First-principles data

olivine LiMgPO4 was studied in r²SCAN0 (remark: of the electrons alone, at long wavelengths), where its index of refraction equals 1.58 and its double refraction equals 0.0168.

Within r²SCAN0, monoclinic La2Ti2O7 (remark: of the electrons alone, at long wavelengths) is found to have an index of refraction of 2.13 and a double refraction of 0.0764.

rocksalt CaS was studied in DFT-PBEsol (remark: of the electrons alone, at long wavelengths), where its index of refraction equals 2.28 and its double refraction equals 0.000.

Within DFT-PBEsol, BiTeI in P3m1 (remark: of the electrons alone, at long wavelengths) is found to have an index of refraction of 3.55 and a double refraction of 0.747.

Within r²SCAN+U+rVV10 with independent particles and HSE06's gap, at long wavelengths, Br2 Cu1 O2 Sr2 in I4/mmm (structure optimized with r2SCAN+rVV10+U) is found to have an index of refraction of 1.98 and a double refraction of 0.138.

scheelite SrWO4 was studied in PBE+U (remark: of the electrons alone, at long wavelengths), where its index of refraction equals 1.86 and its double refraction equals 0.00971. Experiment gives it a refractive index of 1.8719 (at 589 nm, along c).

zincblende AlP (with r2SCAN cell and atomic positions) was studied in r²SCAN with independent particles and r²SCAN's gap, at 589 nm, where its index of refraction equals 2.98 and its double refraction equals 0.000. When it is measured, the refractive index is 3.03 (near the band gap wavelength).

delafossite CuAlO2 in R-3m (with r2SCAN cell and atomic positions) was studied in r²SCAN with independent particles and HSE06's gap, at long wavelengths, where its index of refraction equals 2.14 and its double refraction equals 0.281.

Within r²SCAN0, tetragonal SrMoO4 (remark: of the electrons alone, at long wavelengths) is found to have an index of refraction of 1.80 and a double refraction of 0.00102. Experimentally, it has a refractive index of 1.94 (scheelite, single crystal).

zincblende CdTe was studied in r²SCAN+rVV10 (remark: of the electrons alone, at long wavelengths), where its index of refraction equals 2.73 and its double refraction equals 0.000. Experimentally, CdTe (F-43m) has a refractive index of 2.6 (zincblende, infrared).

zinc-blende AlAs in F-43m was studied in revPBE (remark: of the electrons alone, at long wavelengths), where its index of refraction equals 3.07 and its double refraction equals 0.000. When it is measured, the refractive index is 3.18 (at the band-gap energy).

Within RPBE, F12 H24 N6 O12 S3 Sb4 in P3 (remark: it relaxed far from the starting structure; of the electrons alone, at long wavelengths) is found to have an index of refraction of 1.52 and a double refraction of 0.0131.

Within HSEsol, MgAl2O4 spinel in Fd-3m (remark: of the electrons alone, at long wavelengths) is found to have an index of refraction of 1.70 and a double refraction of 0.000. Experimentally, it has a refractive index of 1.72 (mean index).

I1 K1 in Fm-3m was studied in DFT (LDA) (remark: of the electrons alone, at long wavelengths), where its index of refraction equals 1.77 and its double refraction equals 0.000. Measurements on I1 K1 (Fm-3m) find a refractive index of 1.6664 (at 589 nm, 293 K).

perovskite GdScO3 was studied in revPBE+D3 (remark: of the electrons alone, at long wavelengths), where its index of refraction equals 2.23 and its double refraction equals 0.0605. Measurements on GdScO3 (Pnma) find a refractive index of 2.17 (film, ellipsometry at 400 nm).

calciotantite (CaTa4O11) was studied in BLYP (remark: of the electrons alone, at long wavelengths), where its index of refraction equals 2.27 and its double refraction equals 0.0504.

Within PBEsol+U, EuF2 in Fm-3m (remark: of the electrons alone, at long wavelengths, on the crystal relaxed again in that) is found to have an index of refraction of 1.58. When EuF2 (Fm-3m) is measured, the refractive index is 1.555 (fluorite).

Within DFT-r2SCAN, ZnWO4 in P2/c (remark: of the electrons alone, at long wavelengths) is found to have an index of refraction of 2.20 and a double refraction of 0.158. In the lab, ZnWO4 (P2/c) shows a refractive index of 2.2.

Within r²SCANh, Nb1 O4 Sm1 in C2/c (remark: of the electrons alone, at long wavelengths) is found to have an index of refraction of 2.07 and a double refraction of 0.101.

Within r²SCAN+D3, zinc-blende ZnS in F-43m (remark: of the electrons alone, at long wavelengths) is found to have an index of refraction of 2.33 and a double refraction of 0.000. In experiments on it, the refractive index is 2.37 (zincblende, average index). In experiments on ZnS (wurtzite, P63mc), the size of the birefringence is 0.004 (single crystal, at 1400 nm).

bixbyite In2O3 in Ia-3 was studied in revPBE (remark: of the electrons alone, at long wavelengths), where its index of refraction equals 2.25 and its double refraction equals 0.000. Measurements on In2O3 (Ia-3) find a refractive index of 2.043 (single crystal, at 800 nm).

orthorhombic CaTa2O6 was studied in DFT-r2SCAN (remark: of the electrons alone, at long wavelengths), where its index of refraction equals 2.13 and its double refraction equals 0.182.

cubic BaSnO3 in Pm-3m was studied in HSE06+D3 (remark: of the electrons alone, at long wavelengths), where its index of refraction equals 2.01 and its double refraction equals 0.000. As measured, BaSnO3 (Pm-3m) has a refractive index of 2.07.

Be2 O4 Si1 in R-3 was studied in B3LYP (remark: of the electrons alone, at long wavelengths), where its index of refraction equals 1.64 and its double refraction equals 0.0156. Experiment gives Be2 O4 Si1 (R-3) a refractive index of 1.65 (phenacite, at 589 nm, birefringent) and a size of the birefringence of 0.016 (phenakite, single crystal, at 589 nm).